{"formula": "C12H14Cl2P2O8", "sg": "P-1, #2", "xc": "r²SCAN+D3(BJ)", "formation energy [eV per atom]": -0.08}
{"formula": "Au5 Cu1", "sg": "P-62m, #189", "xc": "r²SCAN+D4", "remark": "doubtful: it includes the strain energy of another functional's geometry", "formation energy [eV per atom]": 0.01}
{"formula": "C15 NpRu2", "xc": "PET-OMat-S (machine-learned potential)", "formation energy [eV per atom]": 0.02}
{"formula": "NiAs-type magnesium sulfide", "xc": "DFT (LDA)", "formation energy [eV per atom]": -1.57, "experiment": "MgS (rock-salt, Fm-3m): formation enthalpy -351 kJ/mol (298 K)"}
{"formula": "Au2 Bi2 Cu3 Ni1", "sg": "Amm2, #38", "xc": "DFT (LDA)", "remark": "doubtful: it includes the strain energy of another functional's geometry", "formation energy [eV per atom]": 0.13}
{"formula": "Ga1 Hf1 Rh1", "sg": "Pnma, #62", "xc": "DFT (r2SCAN)", "remark": "doubtful: it includes the strain energy of another functional's geometry", "formation energy [eV per atom]": -0.84}
{"formula": "Ni1 Sn8", "sg": "P-62m, #189", "xc": "AM05", "formation energy [eV per atom]": -0.06}
{"formula": "Al1 B1 Ga3 N5", "sg": "R3m, #160", "xc": "DFT (PBEsol)", "formation energy [eV per atom]": -0.68}
{"formula": "VPt3", "sg": "Pm-3m", "xc": "SOGGA", "formation energy [eV per atom]": -0.45, "experiment": "VPt3 (I4/mmm): formation enthalpy -110 kJ/mol (direct synthesis calorimetry at 1473 K)"}
{"formula": "C30H20OTe", "sg": "P-1, #2", "xc": "r²SCAN+D3(BJ)", "formation energy [eV per atom]": -0.01}
{"formula": "As2 Cu1 In3 S2", "sg": "P-4m2, #115", "xc": "BEEF-vdW", "formation energy [eV per atom]": -0.35}
{"formula": "Ge2 S3 Se1", "sg": "Cm, #8", "xc": "optB86b-vdW", "remark": "doubtful: it includes the strain energy of another functional's geometry", "formation energy [eV per atom]": -0.34}
{"formula": "In8 P3 Sb5", "sg": "Cm, #8", "case": "Cm order with 29% unlike pairs", "xc": "DFT (PBEsol)", "formation energy [eV per atom]": -0.09}
{"formula": "Mg6GaAl", "sg": "P4/mmm", "xc": "DFT (PBEsol)", "formation energy [eV per atom]": -0.04}
{"formula": "Ta2MoSi5C8", "sg": "R3m", "xc": "DFT (r2SCAN)", "formation energy [eV per atom]": -0.02}
{"formula": "In1 Te2", "sg": "Cmcm, #63", "xc": "MS-B86bl", "remark": "doubtful: it includes the strain energy of another functional's geometry", "formation energy [eV per atom]": -0.17}
{"formula": "YLi2Ga2", "sg": "I4/mmm", "xc": "WC", "remark": "doubtful: it includes the strain energy of another functional's geometry", "formation energy [eV per atom]": -0.30}
{"formula": "PtCo7", "sg": "P-6m2", "xc": "DFT (PBEsol)", "formation energy [eV per atom]": -0.02}
{"formula": "FeCo3Ni3", "sg": "P63/m", "xc": "rVV10", "remark": "doubtful: it includes the strain energy of another functional's geometry", "formation energy [eV per atom]": -0.01}
{"formula": "C2 N2 Nb3 Ru1", "sg": "P3m1, #156", "xc": "r²SCAN+rVV10", "formation energy [eV per atom]": -0.51}
{"formula": "As2 Nb1 Ta1", "sg": "P3m1, #156", "xc": "PET-MAD-S 1.6 (machine-learned potential)", "formation energy [eV per atom]": 0.04}
{"formula": "I4 Rb1 Tl3", "sg": "Cmmm, #65", "xc": "DFT (PBEsol)", "formation energy [eV per atom]": -0.96}
{"formula": "Cr1 Ni6 Sn1", "sg": "P4/mmm, #123", "xc": "DFT (r2SCAN)", "formation energy [eV per atom]": -0.04}
{"formula": "C5 Mo1 Si4", "sg": "R3m, #160", "xc": "MACE-MPA-0 (machine-learned potential)", "formation energy [eV per atom]": -0.11}
{"formula": "GeRhF6", "sg": "R-3", "xc": "RPA@r²SCAN", "formation energy [eV per atom]": -2.01}
{"formula": "Ba1 Cs2 F4", "sg": "I4/mmm, #139", "xc": "r²SCAN+D4", "formation energy [eV per atom]": -3.39}
{"formula": "carbon diselenide (CSe2)", "sg": "P63/mmc, #194", "xc": "PET-OMat-S (machine-learned potential)", "remark": "doubtful: it includes the strain energy of another functional's geometry", "formation energy [eV per atom]": 1.58}
{"formula": "Ir2 Nb1 O8 V1", "sg": "Cmm2, #35", "xc": "DFT (r2SCAN)", "formation energy [eV per atom]": -1.91}
{"formula": "Ni3 Rh4", "sg": "Cm, #8", "xc": "optPBE-vdW", "remark": "doubtful: it includes the strain energy of another functional's geometry", "formation energy [eV per atom]": 0.04}
{"formula": "Ag2 Hf1 S2 Se1", "sg": "C2/m, #12", "xc": "DFT (r2SCAN)", "remark": "doubtful: it includes the strain energy of another functional's geometry", "formation energy [eV per atom]": -0.87}
{"formula": "Pd12 Ti1 V2 Zr1", "sg": "I4/mmm, #139", "xc": "DFT (r2SCAN)", "remark": "doubtful: it includes the strain energy of another functional's geometry", "formation energy [eV per atom]": -0.51}
{"formula": "TiCoGa2", "sg": "Cmcm", "xc": "DFT (LDA)", "remark": "doubtful: it includes the strain energy of another functional's geometry", "formation energy [eV per atom]": -0.49}